Compound; Space group; Case; Method; Remark; Result; measured
lithium nitrate; R-3c; uniaxially strained by +2.25% along [11-20], zero transverse strain; HSE06@PBE; -; computed minimum direct energy gap 5.551 eV; -
C4Nb2TaTi; P2/m; ε_biax = +0.8% in the (010) plane; PBE; -; "DOS within ~0.2 eV of E_F 0.352 states/eV per atom; elastic strain energy 2.481 meV atom⁻¹; mean in-plane stress (negative in compression) 4.870 GPa"; -
Fe3Se3Tl; P6_3/m; -; PBE; -; average volume per atom 20.8 A^3/atom; -
Al2N5Sc3; R-3m; under biaxial strain of -4.5% in the (0001) plane, other dimensions fixed; PBEsol; -; computed minimum direct energy gap 1.065 eV; -
HfN3TaTi; P-3m1; -; LDA; -; "lattice parameter a 3.064 Å; c-axis length 15.02 Å; mass density 12.22 g/cm^3; mean NN distance 2.153 Å; shortest center-to-vertex distance in the Ta coordination polyhedron 2.163 Å; maximum first-shell Ta–neighbour separation r_max 2.182 Å"; -
AlAsGaN; P3m1; ε_biax = -2% in the (0001) plane; PET-MAD-S 1.6 (machine-learned potential); -; average volume per atom 16.0 A^3/atom; -
C2GaV; P3m1; ε_biax = +2% in the (0001) plane; PBE; -; strain perpendicular to the (0001) plane -1.633 %; -
As2CaCd2; P-3m1; ε_biax = +1.5% in the (0001) plane; GW (G0W0@PBE); -; computed minimum direct energy gap 0.539 eV; -
Ba2ZrSnO6; P4/mmm; +1% uniaxial strain along [100]; r²SCAN; -; computed minimum direct energy gap 3.249 eV; unstrained BaZr0.5Sn0.5O3 (alloy, Pm-3m): band gap 4.2 eV (UV-vis diffuse reflectance at room temperature)
MoS4W; -; sheet, uniaxial strain ε_xx = -0.75%, x ∥ shortest lattice vector; HSE06; -; computed minimum direct energy gap 2.271 eV; -
CuIn2; P-3m1; -; PBE+D3(BJ); -; computed band-gap energy 0.00 eV; -
Ge2N2O; Cmc2_1; ε_biax = +1% in the (001) plane; MS2; doubtful; m_h* (harmonic average over directions) 1.481 mₑ; -
platinum dioxide; -; sheet; LDA; -; computed band-gap energy 1.68 eV; -
Cd2GeS4Sn; -; sheet; LDA; -; DOS within ~0.2 eV of E_F 0.188 states/eV per atom; -
gallium telluride; -; sheet; r2SCAN+D3(BJ); -; mean 2D Young's modulus 65.56 N/m; -
WC-type chromium monocarbide; P-6m2; -; PBEsol; -; "mass density 6.577 g/cm^3; mean NN distance 2.021 Å; lattice parameter a 2.676 Å; c-axis length 2.606 Å; mean Cr-site bond distance (CN = 6) 2.021 Å"; -